DFT results

AlB2-type MgB2 by HSE06+D3 => bulk modulus K 163 GPa [observed: bulk modulus 143.9 GPa (ceramic, resonant ultrasound spectroscopy)]
pyromorphite (Pb5(PO4)3Cl) by HSEsol => lattice parameter along the a axis 9.962 Å, c-axis length 7.250 Å [observed: a = 9.97, c = 7.32 Å (apatite)]
IrSe2 in Pnma, No. 62, on the r2SCAN structure by HISS => calculated minimum direct energy gap 1.14 eV
antigorite m = 17 (Mg48Si34O85(OH)62) by revPBE+D3 => bulk modulus K 67 GPa